Computed values

PBEsol gives the (110) surface of IrNi3 (space group P4/mmm) (7.3 Å film) a magnetic moment of 0.43 μB per atom.
HSE06 gives the (110) surface of Mn2IrAl (space group F-43m) (8.3 Å film) a magnetic moment of 2.14 μB per atom.
r2SCAN+rVV10 gives PdFe2Cu2Ni2 (space group P-1) a magnetic moment of 1.10 μB per atom.
PBEsol gives the VNiSi(100) surface (space group Pnma, No. 62) (8.9 Å thin film) (remark: doubtful: the cells may be in different spin or electronic states, so their differences needn't come from the stated change) a magnetic moment of 0.15 μB per atom.
r2SCAN+rVV10 gives the (110) surface of Hf5MnFe4 (space group P4/mmm) (8.8 Å film) a magnetic moment of 0.57 μB per atom.
PBEsol gives TlFeBr₃ (space group Pnma, No. 62) a magnetic moment of 0.80 μB per atom.
HSE06 predicts that La₂Co₃RhPt₆ (space group C2/m, No. 12) (remark: not the ground state; doubtful: the cell isn't fully relaxed) has a magnetic moment of 0.67 μB per atom.
PBEsol gives the (11-20) surface of Fe5Co (space group P-3m1) (7.9 Å film) a magnetic moment of 2.41 μB per atom.
PBEsol predicts that a (110) film of Zr2MnRh (about 11 Å thick) has a magnetic moment of 0.22 μB per atom.
PBEsol predicts that the (110) surface of CrMn2Ga (space group P4/mmm) (6.0 Å film) (remark: doubtful) has a magnetic moment of 0.64 μB per atom.
SCAN+rVV10 predicts that the (100) surface of CoNiCu (space group P4/nmm) (3.7 Å film) has a magnetic moment of 0.95 μB per atom.
HSE06 gives the CrTiCN(110) surface (space group P4mm, No. 99) (10.4 Å thin film) a magnetic moment of 0.60 μB per atom.
r²SCAN gives Fe₂Co (space group I4/mmm, No. 139) a magnetic moment of 2.48 μB per atom.
r2SCAN+rVV10 gives a 2D sheet of NiRe₂O₈ (space group P3̄m1, No. 164) (2 layers thick) a magnetic moment of 0.18 μB per atom.
PBEsol predicts that the FePt₂(001) surface (space group I4₁/amd, No. 141) (17.2 Å thin film) has a magnetic moment of 1.26 μB per atom.
r²SCAN predicts that a (0001)-oriented slab of RuIr₂Co₂ (thickness: approx. 10 Å, indexing: ordered cell, substitution: Cu for outermost Ir) has a magnetic moment of 0.92 μB per atom.
r²SCAN predicts that a (110)-oriented slab of Rh₈Pt (roughly 11 Å in thickness, a {100} face of the cubic parent, outermost rhodium substituted with cobalt) has a magnetic moment of 0.89 μB per atom.
r²SCAN predicts that a (100)-oriented slab of RhPt₂Zn (thickness ≈ 8 Å, indexed as {110} in the underlying tetragonal cell) has a magnetic moment of 0.14 μB per atom.
BLYP+SOC predicts that Ca₂MnI₆ (space group P3̄1m, No. 162) has a magnetic moment of 0.56 μB per atom.
HSE06 predicts that the Rb₄NiO₄(010) surface (space group C2/m, No. 12) (6.3 Å thin film) has a magnetic moment of 0.22 μB per atom.
EV93 gives the hexagonal Gd₂O₃(112̄0) surface (3.7 Å thin film) a magnetic moment of 2.80 μB per atom.
PBEsol gives the (100) surface of LiEuO2 (space group Pnma) (16.9 Å film) a magnetic moment of 1.50 μB per atom.
HSE06 predicts that FeCoTe4 (space group P2/m) has a magnetic moment of 0.33 μB per atom.
HSE06 predicts that PrCuSb₂ (space group P4/nmm, No. 129) has a magnetic moment of 0.49 μB per atom. In the lab, it shows a saturation moment per atom of 0.35 μB (layered tetragonal, single crystal, in a saturating field, along c, 3 K, SQUID magnetisation).